Within PBE+D3(BJ), monoclinic BiSbSe2I2 in No. 11 is found to have a lattice parameter along the a axis of 8.625 Å, a cell parameter along the b axis of 4.159 Å, a c lattice constant of 10.50 Å, a mass per unit volume of 6.545 g/cc, a mean nearest-neighbor separation of 2.868 Å and a conventional unit-cell parameter β of 90.13 °. Within r2SCAN meta-GGA, monoclinic In3Cu5O4 in No. 8 (under 4.5 GPa) is found to have a lattice parameter along the a axis of 5.812 Å, a cell parameter along the b axis of 6.053 Å, a c lattice constant of 10.23 Å, a mass per unit volume of 6.703 g/cc, a mean nearest-neighbor separation of 1.905 Å and a minimum first-shell distance around Cu of 1.781 Å. Within DFT (PBE), orthorhombic Cu3Al5 in No. 25 (ε_[001] = -1.5%, uniaxial) is found to have a lattice parameter along the a axis of 3.795 Å, a cell parameter along the b axis of 5.675 Å, a c lattice constant of 5.352 Å, a mass per unit volume of 4.689 g/cc, a mean nearest-neighbor separation of 2.624 Å and a minimum first-shell distance around Cu of 2.594 Å. TiVSi2 in Pmmm was studied in DFT-LDA, where its lattice parameter along the a axis equals 3.387 Å, its cell parameter along the b axis equals 3.746 Å, its c lattice constant equals 4.114 Å, its mass per unit volume equals 4.930 g/cc and its mean nearest-neighbor separation equals 2.525 Å. Within DFT (PBEsol), Zr2CN in R-3m (+0.5% biaxial strain in the (0001) plane) is found to have a lattice parameter along the a axis of 3.280 Å, a c lattice constant of 15.95 Å, a mass per unit volume of 6.989 g/cc, a mean nearest-neighbor separation of 2.311 Å, a minimum first-shell distance around N of 2.319 Å and a first-shell N bond distance (max.) of 2.319 Å. orthorhombic GeSc2SeTe3 in No. 44 (-1.5% isotropic strain within the (100) plane) was studied in DFT (PBEsol), where its lattice parameter along the a axis equals 5.725 Å, its cell parameter along the b axis equals 5.646 Å, its c lattice constant equals 11.30 Å, its mass per unit volume equals 5.678 g/cc, its mean nearest-neighbor separation equals 2.767 Å and its minimum first-shell distance around Sc equals 2.665 Å. Eu2PdGa10 in I4/mmm was studied in PBE+U, where its lattice parameter along the a axis equals 4.425 Å and its c lattice constant equals 27.21 Å. Within DFT (PBEsol), orthorhombic ordered GaP0.75As0.25 in No. 38 is found to have a lattice parameter along the a axis of 3.886 Å, a cell parameter along the b axis of 7.769 Å, a c lattice constant of 10.98 Å, a mass per unit volume of 4.477 g/cc, a mean nearest-neighbor separation of 2.365 Å and a minimum first-shell distance around P of 2.350 Å. Experiment gives NiSi (Pnma) a = 5.178, b = 3.331 Å (orthorhombic Pnma, Pnma setting, powder XRD, on the paper's own axes) and a density of 5.86 g/cm³ (B31 (MnP type)). Within DFT (PBEsol), orthorhombic NiSi in No. 62 is found to have a lattice parameter along the a axis of 5.080 Å, a cell parameter along the b axis of 3.378 Å, a c lattice constant of 5.504 Å, a mass per unit volume of 6.103 g/cc, a mean nearest-neighbor separation of 2.264 Å and a minimum first-shell distance around Ni of 2.264 Å. Experiment gives Si2N2O (Cmc21) a = 8.843, b = 5.473, c = 4.835 Å (on the paper's own axes). Experiment gives unstrained Si2N2O (orthorhombic, Cmc21) a density of 2.81 g/cm³ (theoretical density). Within DFT (PBE), Si2N2O in Cmc21 (+1% biaxial strain in the (001) plane) is found to have a lattice parameter along the a axis of 9.056 Å, a cell parameter along the b axis of 5.605 Å, a c lattice constant of 4.882 Å, a mass per unit volume of 2.685 g/cc, a mean nearest-neighbor separation of 1.682 Å and a minimum first-shell distance around Si of 1.646 Å. Within DFT (PBEsol), Nb3MoCrN5 in P3m1 (at 3 GPa) is found to have a lattice parameter along the a axis of 2.874 Å, a c lattice constant of 13.85 Å, a mass per unit volume of 8.324 g/cc, a mean nearest-neighbor separation of 2.148 Å, a minimum first-shell distance around Cr of 2.080 Å and a first-shell Cr bond distance (max.) of 2.081 Å. Mo2Co2NiSi4 in P3m1 (-1.5% biaxial strain in the (0001) plane) was studied in DFT (PBEsol), where its lattice parameter along the a axis equals 3.690 Å, its c lattice constant equals 10.10 Å, its mass per unit volume equals 6.707 g/cc, its mean nearest-neighbor separation equals 2.302 Å, its minimum first-shell distance around Si equals 2.258 Å and its first-shell Si bond distance (max.) equals 2.807 Å. InGaPSb in R3m was studied in DFT (PBEsol), where its lattice parameter along the a axis equals 4.213 Å, its c lattice constant equals 21.13 Å, its mass per unit volume equals 5.174 g/cc, its mean nearest-neighbor separation equals 2.552 Å, its minimum first-shell distance around In equals 2.533 Å and its first-shell In bond distance (max.) equals 2.726 Å. hexagonal IrRh2Co9 in No. 189 (+0.75% isotropic strain within the (0001) plane) was studied in DFT (PBE), where its lattice parameter along the a axis equals 4.536 Å, its c lattice constant equals 8.155 Å, its mass per unit volume equals 10.61 g/cc, its mean nearest-neighbor separation equals 2.502 Å, its minimum first-shell distance around Rh equals 2.610 Å and its first-shell Rh bond distance (max.) equals 2.619 Å. Within PBE+D3(BJ), monoclinic Pt3S2Se4 in No. 12 is found to have a lattice parameter along the a axis of 11.55 Å, a cell parameter along the b axis of 3.703 Å, a c lattice constant of 8.084 Å, a mass per unit volume of 9.292 g/cc, a mean nearest-neighbor separation of 2.452 Å and a conventional unit-cell parameter β of 93.97 °. triclinic CuH4CoO4 in No. 2 (ε_[100] = +1.6%, uniaxial) was studied in rVV10, where its lattice parameter along the a axis equals 3.355 Å, its cell parameter along the b axis equals 4.588 Å, its c lattice constant equals 5.466 Å, its mass per unit volume equals 3.797 g/cc, its mean nearest-neighbor separation equals 1.187 Å and its minimum first-shell distance around Cu equals 1.998 Å. BaSnF6 in R-3 was studied in DFT (PBE), where its lattice parameter along the a axis equals 6.340 Å, its c lattice constant equals 15.97 Å, its mass per unit volume equals 3.315 g/cc and its mean nearest-neighbor separation equals 2.072 Å. Within DFT (PBEsol), orthorhombic Fe2CoPt3Ni2 in No. 25 (+1.5% isotropic strain within the (001) plane) is found to have a lattice parameter along the a axis of 3.763 Å, a cell parameter along the b axis of 3.776 Å, a c lattice constant of 7.179 Å, a mass per unit volume of 14.22 g/cc, a mean nearest-neighbor separation of 2.581 Å and a minimum first-shell distance around Pt of 2.567 Å. cubic Gd3Cu3Bi4 in No. 220 was studied in PBE+U, where its lattice parameter along the a axis equals 9.914 Å. Within DFT (PBE), monoclinic Pt3Se4Te2 in No. 12 (under 1.5 GPa) is found to have a lattice parameter along the a axis of 6.732 Å, a cell parameter along the b axis of 11.65 Å, a c lattice constant of 5.126 Å, a mass per unit volume of 9.551 g/cc and a mean nearest-neighbor separation of 2.580 Å. monoclinic Hf2TiSnS8 in No. 8 (-1.5% isotropic strain within the (100) plane) was studied in PBE+D3(BJ), where its lattice parameter along the a axis equals 13.11 Å, its cell parameter along the b axis equals 3.508 Å, its c lattice constant equals 12.24 Å, its mass per unit volume equals 5.229 g/cc, its mean nearest-neighbor separation equals 2.479 Å and its minimum first-shell distance around Ti equals 2.379 Å. Within r2SCAN meta-GGA, monoclinic Si4CSn3 in No. 6 (under 1 GPa) is found to have a lattice parameter along the a axis of 5.625 Å, a cell parameter along the b axis of 3.853 Å, a c lattice constant of 8.010 Å, a mass per unit volume of 4.596 g/cc, a mean nearest-neighbor separation of 2.232 Å and a minimum first-shell distance around Si of 1.900 Å. Within DFT (PBE), trigonal ordered InAs0.5Sb0.5 in No. 156 (+1% isotropic strain within the (0001) plane) is found to have a lattice parameter along the a axis of 4.571 Å, a c lattice constant of 7.412 Å, a mass per unit volume of 5.279 g/cc, a mean nearest-neighbor separation of 2.744 Å, a minimum first-shell distance around In of 2.692 Å and a first-shell In bond distance (max.) of 2.881 Å. rhombohedral PtCoOSe in No. 160 was studied in DFT (PBEsol), where its lattice parameter along the a axis equals 3.080 Å, its c lattice constant equals 19.85 Å, its mass per unit volume equals 10.66 g/cc and its mean nearest-neighbor separation equals 2.049 Å. hexagonal TmMn6InSn5 in No. 187 was studied in DFT (PBE), where its lattice parameter along the a axis equals 5.436 Å and its c lattice constant equals 9.061 Å. orthorhombic CoCu in No. 65 (under 10 GPa) was studied in DFT (PBEsol), where its lattice parameter along the a axis equals 2.581 Å, its cell parameter along the b axis equals 3.966 Å, its c lattice constant equals 4.091 Å, its mass per unit volume equals 9.717 g/cc, its mean nearest-neighbor separation equals 2.366 Å and its smallest separation between any copper atom and another atom equals 2.366 Å. orthorhombic ZrGe3O8 in No. 21 (-0.5% isotropic strain within the (001) plane) was studied in DFT (PBE), where its lattice parameter along the a axis equals 5.370 Å, its cell parameter along the b axis equals 9.659 Å, its c lattice constant equals 5.442 Å, its mass per unit volume equals 5.143 g/cc, its mean nearest-neighbor separation equals 1.929 Å and its minimum first-shell distance around Ge equals 1.895 Å. Within DFT (PBE), monoclinic ordered LiGa0.5Al0.5O2 in No. 12 (+1% isotropic strain within the (001) plane) is found to have a lattice parameter along the a axis of 9.881 Å, a cell parameter along the b axis of 2.909 Å, a c lattice constant of 4.985 Å, a mass per unit volume of 4.115 g/cc, a mean nearest-neighbor separation of 1.986 Å and a minimum first-shell distance around O of 1.932 Å. zinc-blende Si0.5Ge0.5 was studied in DFT (PBE), where its lattice parameter along the a axis equals 5.612 Å, its mass per unit volume equals 3.784 g/cc, its mean nearest-neighbor separation equals 2.430 Å, its minimum first-shell distance around Si equals 2.430 Å and its first-shell Si bond distance (max.) equals 2.430 Å. LaMn3Ga2 in P6/mmm was studied in DFT (PBE), where its lattice parameter along the a axis equals 9.260 Å and its c lattice constant equals 4.219 Å. rhombohedral Zr5CN4 in No. 166 (-0.8% isotropic strain within the (10-10) plane) was studied in DFT (PBEsol), where its lattice parameter along the a axis equals 3.248 Å, its c lattice constant equals 39.24 Å, its mass per unit volume equals 7.336 g/cc, its mean nearest-neighbor separation equals 2.269 Å, its minimum first-shell distance around C equals 2.280 Å and its first-shell C bond distance (max.) equals 2.289 Å. Within r2SCAN meta-GGA, Ru2Co2NiSi10 in R3m is found to have a lattice parameter along the a axis of 3.773 Å, a c lattice constant of 49.25 Å, a mass per unit volume of 5.410 g/cc, a mean nearest-neighbor separation of 2.330 Å, a minimum first-shell distance around Si of 2.247 Å and a first-shell Si bond distance (max.) of 2.732 Å.